{"formula": "trigonal GeBiSb3Te7", "sg": "P3m1, No. 156", "xc": "r2SCAN+rVV10", "calculated largest energy gap near the Fermi level [eV]": 0.350, "calculated energy gap between occupied and unoccupied states [eV]": 0.350}
{"formula": "orthorhombic ordered W0.75Mo0.25S2", "sg": "Imm2, No. 44", "case": "Sb replacing Mo (SbMo), site fraction 1/4", "xc": "r2SCAN+rVV10", "remark": "doubtful: the moment doesn't fit the electron count, so bands are partly filled on this k-mesh", "calculated largest energy gap near the Fermi level [eV]": 0.428, "calculated energy gap between occupied and unoccupied states [eV]": 0.000, "observed": "W0.75Mo0.25S2 (alloy, P63/mmc): optical gap = 1.9 eV (1 layer, reflectance contrast at room temperature)"}
{"formula": "Be3CdO4", "sg": "Pm", "xc": "DFT-PBEsol", "calculated largest energy gap near the Fermi level [eV]": 1.706, "calculated energy gap between occupied and unoccupied states [eV]": 1.706}
{"formula": "monoclinic Cu2ScAlO4", "sg": "P2/m, No. 10", "case": "neutral O interstitial (O_i), cell size N_atoms = 32", "xc": "PBEsol+U", "calculated largest energy gap near the Fermi level [eV]": 0.920, "calculated energy gap between occupied and unoccupied states [eV]": 0.454}
{"formula": "BiSbTe3", "case": "free-standing 2D crystal", "xc": "HSE03", "calculated largest energy gap near the Fermi level [eV]": 1.017, "calculated energy gap between occupied and unoccupied states [eV]": 1.017}
{"formula": "HfO2", "sg": "Pca21", "xc": "HSE06@PBE", "calculated largest energy gap near the Fermi level [eV]": 6.226, "calculated energy gap between occupied and unoccupied states [eV]": 6.226, "observed": "HfO2 (phase not stated): band gap = 5.8 eV"}
{"formula": "monoclinic ordered Hf0.25Ti0.75O2", "sg": "Cm, No. 8", "xc": "DFT-PBE", "calculated largest energy gap near the Fermi level [eV]": 2.946, "calculated energy gap between occupied and unoccupied states [eV]": 2.946}
{"formula": "orthorhombic Li2MnCl4", "sg": "Fmmm, No. 69", "xc": "DFT (LDA)", "calculated largest energy gap near the Fermi level [eV]": 1.992, "calculated energy gap between occupied and unoccupied states [eV]": 1.992}
{"formula": "delafossite silver indium oxide", "sg": "R-3m, No. 166", "xc": "PBE+D3(BJ)", "calculated largest energy gap near the Fermi level [eV]": 0.316, "calculated energy gap between occupied and unoccupied states [eV]": 0.316, "observed": "band gap = 1.92 eV (α, delafossite)"}
{"formula": "monoclinic SiSe2 (silicon diselenide)", "sg": "C2/c, No. 15", "xc": "PBEsol+D3", "calculated largest energy gap near the Fermi level [eV]": 1.435, "calculated energy gap between occupied and unoccupied states [eV]": 1.435, "observed": "SiSe2 (phase not stated): band gap = 2.4 eV"}
{"formula": "monoclinic InAl2P3", "sg": "Cm, No. 8", "case": "Sn replacing In (SnIn), site fraction 1/6", "xc": "DFT-r2SCAN", "calculated largest energy gap near the Fermi level [eV]": 1.363, "calculated energy gap between occupied and unoccupied states [eV]": 0.000}
{"formula": "LiZnN", "sg": "F-43m", "case": "Hg substituting for Li, 1 in 16", "xc": "DFT-PBE", "calculated largest energy gap near the Fermi level [eV]": 0.700, "calculated energy gap between occupied and unoccupied states [eV]": 0.000, "observed": "undoped LiZnN (F-43m): band gap = 1.91 eV (at an unstated temperature)"}
{"formula": "orthorhombic Zn4SSe2Te", "sg": "Pmm2, No. 25", "case": "As replacing Te (AsTe), site fraction 1/4", "xc": "DFT-PBEsol", "calculated largest energy gap near the Fermi level [eV]": 0.834, "calculated energy gap between occupied and unoccupied states [eV]": 0.000}
{"formula": "orthorhombic SnGe2SiO8", "sg": "Cmm2, No. 35", "case": "neutral antisite Sn on the Ge sublattice (SnGe) (site 2 of 2), cell size N_atoms = 24", "xc": "DFT-PBE", "calculated largest energy gap near the Fermi level [eV]": 1.863, "calculated energy gap between occupied and unoccupied states [eV]": 1.863}
{"formula": "diamond cubic silicon", "case": "substitutional P (PSi), site fraction 1/54", "xc": "DFT-r2SCAN", "calculated largest energy gap near the Fermi level [eV]": 0.631, "calculated energy gap between occupied and unoccupied states [eV]": 0.000, "observed": "undoped Si (Fd-3m): band gap = 1.1 eV (bulk)"}
{"formula": "monoclinic MgZn2O3", "sg": "P21, No. 4", "case": "neutral O interstitial (O_i), cell size N_atoms = 24", "xc": "SCAN", "calculated largest energy gap near the Fermi level [eV]": 2.108, "calculated energy gap between occupied and unoccupied states [eV]": 2.108, "observed": "MgZn2O3 (alloy, P63mc): band gap = 3.99 eV (film, optical transmission)"}